[PBEsol] Fe2CrCSn (No. 123): mean atomic volume = 11 Å³ per atom
[r²SCAN] LiGaC (P63/mmc): mean atomic volume = 12 Å³ per atom
[Stillinger-Weber (force field)] ordered ZnS0.6Se0.4 (No. 160), under uniaxial strain of -0.75% in the [0001] direction: mean atomic volume = 21 Å³ per atom
[r²SCAN+D3(BJ)] Hf3Te2 (No. 139), under uniaxial strain of +0.75% in the [100] direction: mean atomic volume = 25 Å³ per atom
[LDA] Mn2AlAu (No. 123): mean atomic volume = 13 Å³ per atom
[PET-MAD-S 1.6+D3(BJ) (machine-learned potential)] La2GeCl2 (No. 166), (0001) in-plane biaxial strain of +1.6%: mean atomic volume = 30 Å³ per atom
[r²SCAN+D3(BJ)] C26H8I2F14N2O4 (P-1): mean atomic volume = 12 Å³ per atom
[HSE06] CaCoF5 (C2/m): mean atomic volume = 15 Å³ per atom
[rigid-ion Morse (force field)] cubic SrTiO3 (Pm-3m): mean atomic volume = 12 Å³ per atom; vs experiment: volume = 11.91 Å³/atom (diffraction)
[SG4] Ge4SiC (No. 156), (0001) in-plane biaxial strain of -2%: mean atomic volume = 18 Å³ per atom
[PET-OMAD-S (machine-learned potential)] Sc4AsTe3 (No. 65): mean atomic volume = 23 Å³ per atom
[PBEsol] Ni2FeAl (Fm-3m): mean atomic volume = 11 Å³ per atom
[MACE-MPA-0 (machine-learned potential)] TlBi2 (No. 191): mean atomic volume = 32 Å³ per atom
[PET-OMAD-S (machine-learned potential)] In7P3AsSb3 (Imm2): mean atomic volume = 24 Å³ per atom
[PBEsol] TiMoCo (No. 44): mean atomic volume = 14 Å³ per atom
[HSE06] reidite (ZrSiO4) (I41/a), at 8 GPa: mean atomic volume = 9 Å³ per atom; vs experiment: ZrSiO4 (I41/a) at ambient pressure: volume = 9.81 Å³/atom (diffraction)
[PET-OMat-S (machine-learned potential)] Ba6NiZn (No. 163): mean atomic volume = 52 Å³ per atom
[r²SCAN] Y3Rh2PtIn3 (No. 189): mean atomic volume = 21 Å³ per atom
[vdW-DF-C09] LuIBr (No. 11): mean atomic volume = 30 Å³ per atom
[PET-OMat-S (machine-learned potential)] In4AlN3As2 (No. 8), under uniaxial strain of -1% in the [010] direction: mean atomic volume = 19 Å³ per atom
[SevenNet-0 (machine-learned potential)] SrPd5Ga2 (No. 71): mean atomic volume = 18 Å³ per atom
[r²SCAN] MgAg2GeS4 (No. 121): mean atomic volume = 22 Å³ per atom
[r²SCAN] Y4Ag2ZnGa (No. 166): mean atomic volume = 23 Å³ per atom
[r²SCAN] D019 Ti3In (No. 194), under uniaxial strain of +0.5% in the [1-100] direction: mean atomic volume = 18 Å³ per atom